According to PBE, Mg4Pd (P4/nbm) has an E_form of -0.24 eV atom⁻¹.
According to r2SCAN, Au3Pt9Mn4 (Pm-3m, #221) has a highest magnetic moment on any atom of 4.11 μ_B, a μ_0M of 0.85 T, a magnitude of the spin polarisation of the Fermi-level density of states of 7 % and an energy of the lowest non-ferromagnetic order relative to the ferromagnetic state of 27 meV per magnetic atom.
At the r²SCAN+rVV10 level, Cs2AgAu (Fm-3m) shows an elastic shear modulus of 7 GPa and a Young's modulus E of 19 GPa.
At the HSE06 level, FeCaCsTe3 (Cmcm, #63) shows a calculated direct gap E_g^dir of 1.73 eV.
According to r2SCAN, AlCsO2 (Fd-3m, #227) has an elastic shear modulus of 53 GPa and a Young's modulus E of 135 GPa.
According to r2SCAN, YBO3 (C2221, #20) has a volume of 9.7 Å3/atom. Experimentally, YBO3 (Cmcm) has a volume of 10.89 Å³/atom (diffraction).
At the r²SCAN+U level, WAlGdO6 (Pc, #7) (remark: the magnetic order is undecided) shows a magnetic moment of 0.78 μB/atom.
At the HSE06 level, TaNiSr2O6 (C2/c, #15) shows an E_g^HSE06 of 1.70 eV.
According to r2SCAN, U2LaSb3S3 (P4/nmm, #129) has a volume of 25.4 Å3/atom.
According to r2SCAN, Co3Mn5As2 (P42/mmc, #131) has a magnetic moment of 0.00 μB/atom.
According to r²SCAN+rVV10, TaHfGaO6 (P312, #149) has an E_form of -3.04 eV atom⁻¹.
At the r2SCAN level, NiMgSi (Imma, #74) (spin polarisation off) shows a crystal density of 4.61 g/cm^3, a cohesive energy of 4.07 eV atom⁻¹ and a DOS at the Fermi level of 0.17 per eV per atom.